r2SCAN predicts that a Ta₅Pt(010) slab (No. 65) (film thickness 13.5 Å) has a density of states N(E) averaged over approximately EF ± 0.2 eV of 0.972 states/eV per atom.
HSE06 gives a Rh₂Pt₃(110) slab (No. 139) (film thickness 7.7 Å) a density of states N(E) averaged over approximately EF ± 0.2 eV of 0.971 states/eV per atom.
r2SCAN predicts that a NbRu₆Al₅(001) slab (No. 71) (film thickness 12.7 Å) has a density of states N(E) averaged over approximately EF ± 0.2 eV of 0.742 states/eV per atom.
LDA gives MgCo₃Al₂ (No. 123) a density of states N(E) averaged over approximately EF ± 0.2 eV of 0.552 states/eV per atom.
BEEF-vdW predicts that the (111) surface of Ti6Sn2O (Fm-3m) (19.1 Å film) has a density of states N(E) averaged over approximately EF ± 0.2 eV of 1.316 states/eV per atom.
HSE06 predicts that Nb₄AgSnC₂ (No. 187) has a density of states N(E) averaged over approximately EF ± 0.2 eV of 0.455 states/eV per atom.
r2SCAN gives the (110) surface of TaSi2C3 (Cmc21) (14.8 Å film) a density of states N(E) averaged over approximately EF ± 0.2 eV of 0.303 states/eV per atom.
LDA gives a (111) thin film of Y₂FeGa₆ (~15 Å thick, indexed on the ordered crystal's axes) a density of states N(E) averaged over approximately EF ± 0.2 eV of 0.515 states/eV per atom, a spin polarisation near the Fermi level of -23.45 % and a largest local spin magnetic moment μ_spin of 1.722 μB.
HSE12 predicts that the (010) surface of Y3Au2Zn3 (Cmcm) (10.3 Å film) has a density of states N(E) averaged over approximately EF ± 0.2 eV of 0.493 states/eV per atom.
rev-vdW-DF2 gives a RhAl₈(110) slab (No. 139) (film thickness 11.9 Å) a density of states N(E) averaged over approximately EF ± 0.2 eV of 0.519 states/eV per atom.
PBEsol predicts that SmTlSe₂ (No. 166) has a density of states N(E) averaged over approximately EF ± 0.2 eV of 2.371 states/eV per atom, a ⟨vF⟩ of 0.659 10⁵ m/s, a spin polarisation near the Fermi level of 94.59 % and a largest local spin magnetic moment μ_spin of 5.340 μB.
r2SCAN+D3(BJ) gives a two-dimensional crystal of ScIBr (No. 11) (4L) (remark: doubtful: the cells may differ in a second way, such as a distortion that only some of them made, so their differences needn't come from the stated change) a density of states N(E) averaged over approximately EF ± 0.2 eV of 0.678 states/eV per atom.
r2SCAN+SOC predicts that Pt₅Ag₄ (No. 139) has a density of states N(E) averaged over approximately EF ± 0.2 eV of 0.619 states/eV per atom.
LDA gives an Ag₂PO₄(001) slab (No. 70) (film thickness 5.9 Å) a density of states N(E) averaged over approximately EF ± 0.2 eV of 0.491 states/eV per atom.
HSE06 gives a V₂NiSi₂(001) slab (No. 12) (film thickness 7.6 Å) a density of states N(E) averaged over approximately EF ± 0.2 eV of 0.354 states/eV per atom.
r2SCAN predicts that the (100) surface of WPtNi2 (I-4m2) (5.5 Å film) has a density of states N(E) averaged over approximately EF ± 0.2 eV of 0.967 states/eV per atom.
LDA gives VMoNbS₆ (No. 8) a density of states N(E) averaged over approximately EF ± 0.2 eV of 0.432 states/eV per atom.
HSE06 predicts that a Hf₂TaRu(110) slab (No. 123) (film thickness 6.8 Å) has a density of states N(E) averaged over approximately EF ± 0.2 eV of 0.759 states/eV per atom.
r2SCAN predicts that the (001) surface of V2RhPd2 (I4/mmm) (9.4 Å film) has a density of states N(E) averaged over approximately EF ± 0.2 eV of 0.678 states/eV per atom.
SOGGA gives ZrNiAuAl (No. 164) a density of states N(E) averaged over approximately EF ± 0.2 eV of 0.510 states/eV per atom.
BEEF-vdW predicts that Ag2CuAl4 (Imm2) has a density of states N(E) averaged over approximately EF ± 0.2 eV of 0.344 states/eV per atom.
r2SCAN gives a Hf₂ZrRhAu₂Al₃(010) slab (No. 38) (film thickness 17.4 Å) a density of states N(E) averaged over approximately EF ± 0.2 eV of 0.468 states/eV per atom.
PBEsol gives a (110) thin film of NbRh₂Al₃ (around 8 Å in thickness, indices relative to the ordered structure's axes, outermost Al exchanged for Cu) a density of states N(E) averaged over approximately EF ± 0.2 eV of 0.698 states/eV per atom.
HISS gives the (11-20) surface of TiMoC (R3m) (9.1 Å film) (remark: doubtful: the cells may differ in a second way, such as a distortion that only some of them made, so their differences needn't come from the stated change) a density of states N(E) averaged over approximately EF ± 0.2 eV of 0.414 states/eV per atom.
HISS predicts that a ZrCuGa(112̄0) slab (No. 187) (film thickness 6.2 Å) has a density of states N(E) averaged over approximately EF ± 0.2 eV of 0.496 states/eV per atom.
r2SCAN gives the (100) surface of MgZr2Sn (I4/mmm) (6.5 Å film) a density of states N(E) averaged over approximately EF ± 0.2 eV of 0.834 states/eV per atom.
r2SCAN predicts that CoPt₃ (No. 123) has a density of states N(E) averaged over approximately EF ± 0.2 eV of 0.854 states/eV per atom, a ⟨vF⟩ of 4.742 10⁵ m/s, a spin polarisation near the Fermi level of -39.88 % and a largest local spin magnetic moment μ_spin of 2.225 μB. As measured, CoPt3 (Pm-3m) has an ordered moment of 1.64 μB (for Co, polarized neutron diffraction).
PBEsol predicts that a PuTe₂(101) slab (No. 129) (film thickness 7.8 Å) has a density of states N(E) averaged over approximately EF ± 0.2 eV of 2.767 states/eV per atom, a spin polarisation near the Fermi level of 99.35 % and a largest local spin magnetic moment μ_spin of 5.062 μB.
HSE06 gives a V₅Cr₄Ni(101) slab (No. 123) (film thickness 8.5 Å) a density of states N(E) averaged over approximately EF ± 0.2 eV of 0.559 states/eV per atom.
PBEsol gives HfNi₇As₂ (No. 139) a density of states N(E) averaged over approximately EF ± 0.2 eV of 0.528 states/eV per atom.
r2SCAN predicts that Ru₂Co₃ (No. 71) has a density of states N(E) averaged over approximately EF ± 0.2 eV of 0.858 states/eV per atom, a spin polarisation near the Fermi level of -42.48 % and a largest local spin magnetic moment μ_spin of 1.995 μB.
r2SCAN gives V2TaNb2C5 (C2/m) a density of states N(E) averaged over approximately EF ± 0.2 eV of 0.339 states/eV per atom.